Calculated properties

Calculations on SiO₂ [#230] with r²SCAN yield an EFG V_zz (Si) of 0.76 ×10²¹ V/m², a quadrupole asymmetry parameter for silicon of 0.00, an EFG V_zz (O) of 9.35 ×10²¹ V/m², a quadrupole asymmetry parameter for oxygen of 0.09, an unsigned quadrupole coupling constant (QCC) of O of 5.79 MHz and a highest zero-field quadrupole resonance frequency of the O nuclei of 1.73 MHz. In experiments on SiO2 (P41212), the field gradient asymmetry is 0.125 (for O) and the quadrupole coupling is 5.3 MHz (for O, for ¹⁷O). With r²SCAN, we obtain for TaW₂MoB₄ [#25] an unscreened intraband plasma energy of 6.09 eV, a lowest principal unscreened plasma frequency of 5.70 eV, a plasmonic quality factor −ε_1/ε_2 at 633 nm of 0.22, a percentage of solar radiation absorbed by an opaque slab of 35 %, a luminous transmittance of a 10 nm thick film of 24 % and a width of the photon-energy range with hyperbolic dispersion of 0.00 eV. Calculations on Sr₃LaMn₄O₁₂ [#229] with r²SCAN+U yield an unsigned quadrupole coupling constant (QCC) of La of 2.24 MHz, a highest zero-field quadrupole resonance frequency of the La nuclei of 0.480 MHz, an EFG V_zz (Mn) of 1.26 ×10²¹ V/m², a quadrupole asymmetry parameter for manganese of 0.26, an unsigned quadrupole coupling constant (QCC) of Mn of 10.1 MHz and a highest zero-field quadrupole resonance frequency of the Mn nuclei of 2.98 MHz. With r²SCAN, we obtain for NaTlCO3 [C2/m] an effective mass of electrons of 0.47 mₑ.